Calculated properties

We ran HSE06 hybrid DFT on cubic manganese tungsten silicide (Mn2WSi) (space group Fm-3m, #225) and found that its theoretical E_gap is 0.00 eV. When triclinic V12NbIrTi4Sr6O48 (space group P1, #1) is calculated with HSE06 hybrid DFT, the theoretical E_gap is 2.05 eV. We ran HSE06 hybrid DFT on rhombohedral mercury cadmium oxide (HgCdO2) (space group R-3m, #166) and found that its theoretical E_gap is 1.99 eV. When Ba2HfZrO6 (space group Fm-3m) is calculated with HSE06 hybrid DFT, the theoretical E_gap is 4.93 eV. When cubic strontium yttrium bismuth selenide (Sr3YBiSe3) (space group I-43m, #217) is calculated with HSE06 hybrid DFT, the theoretical E_gap is 1.26 eV. We ran HSE06 hybrid DFT on LiCa6LaTi8O24 (space group Pm) and found that its theoretical E_gap is 3.96 eV. When half-Heusler MgLiSb is calculated with HSE06 hybrid DFT, the theoretical E_gap is 1.66 eV. When triclinic Sn14Ti4PtPdO40 (space group P-1, #2) is calculated with r2SCANh, the theoretical E_gap is 2.05 eV. In the lab, LiInO2 (I41/amd) shows an optical gap of 4.0 eV (from a Tauc plot, at an unstated temperature, by diffuse reflectance, on a powder). When rhombohedral lithium indium oxide (LiInO2) (space group R-3m, #166) is calculated with DD-RSH-CAM with spin-orbit coupling, the theoretical E_gap is 5.36 eV. When trigonal WBSe3 (space group P-3m1, #164) is calculated with an optimally tuned hybrid with spin-orbit coupling, the theoretical E_gap is 1.53 eV. When monoclinic Al3Ga3Au2Ag4O12 (space group C2/m, #12) is calculated with HSE06 hybrid DFT, the theoretical E_gap is 2.37 eV. When trigonal Mo2Li5NaTe3Se4 (space group P312, #149) is calculated with HSE06 hybrid DFT, the theoretical E_gap is 0.22 eV. When hexagonal rubidium niobium molybdenum oxide (Rb4Nb4Mo3O14) (space group P-6, #174) is calculated with HSE06 hybrid DFT, the theoretical E_gap is 1.87 eV. We ran HSE06 hybrid DFT on trigonal lithium magnesium nitride (Li15Mg3N7) (space group P3m1, #156) and found that its theoretical E_gap is 2.05 eV. We ran HSE06 hybrid DFT on monoclinic iridium bismuth antimonide (IrBiSb) (space group P2_1/c, #14) and found that its theoretical E_gap is 0.23 eV. In the lab, ScN (Fm-3m) shows a band gap of 0.9 eV. We ran HSE06 hybrid DFT on cubic ScN and found that its theoretical E_gap is 0.92 eV. When tetragonal In8As7PS32 (space group P-4, #81) is calculated with r2SCAN+rVV10, the theoretical E_gap is 2.16 eV. When anhydrous carnotite (VUKO6) is calculated with DD-r2SCANH with spin-orbit coupling, the theoretical E_gap is 4.83 eV. When triclinic V8Nb7AsO32 (space group P1, #1) is calculated with r2SCAN+U, the theoretical E_gap is 0.99 eV. We ran DFT (PBEsol) on cubic rhodium indium phosphide (Rh3In2P) (space group P4_132, #213) and found that its theoretical E_gap is 0.00 eV. When monoclinic TaI3Br (space group C2/m, #12) is calculated with HSE06 hybrid DFT, the theoretical E_gap is 1.16 eV. When CaLa2ZrO6 (space group P21) is calculated with r2SCAN meta-GGA, the theoretical E_gap is 4.80 eV. When tetragonal copper zinc tin sulfide (Cu2ZnSnS4) (space group I-42m, #121) is calculated with r2SCANh, the theoretical E_gap is 1.06 eV. When orthorhombic Ga3AsP2 (space group Cmc2_1, #36) is calculated with HSE06+D3, the theoretical E_gap is 2.00 eV.